Computed values

[PBEsol] Rb2PdCl4 [P4/mmm]: atomic volume = 31.4 Å^3/atom
[r²SCAN] chalcopyrite CuBS2: atomic volume = 14.1 Å^3/atom
[r²SCAN] tetragonal GaRh2Zr [I4/mmm]: atomic volume = 15.5 Å^3/atom
[PBEsol] hexagonal Na2ZrF6 (sodium hexafluorozirconate(IV)) [P-62m]: atomic volume = 11.3 Å^3/atom [experiment: Na2ZrF6 (P21/c): volume 13.34 Å³/atom (diffraction)]
[LAK] tetragonal InAgHg2Se4 [I-42m]: atomic volume = 30.6 Å^3/atom
[HISS] orthorhombic PtSi [Pnma]: atomic volume = 14.7 Å^3/atom [experiment: volume 14.95 Å³/atom (diffraction)]
[rSCAN] tetragonal ZrSiO4 (zirconium(IV) silicate) [I-4m2]: atomic volume = 11.4 Å^3/atom [experiment: ZrSiO4 (I41/amd): volume 10.99 Å³/atom (diffraction)]
[HSE06] GaAlNP [P3m1], -1.5% uniaxial strain along [11-20]: atomic volume = 15.1 Å^3/atom